Within GW (G₀W₀@PBE), cubic BaSnO3 (Pm-3m) is found to have a calculated direct band gap of 2.501 eV. Measurements on it find a smallest direct gap of 3.57 eV (cubic perovskite, single crystal, 300 K, STEM-EELS).
Within GW (G₀W₀@PBEsol), InAlPSb (P-4m2) is found to have a calculated direct band gap of 0.594 eV.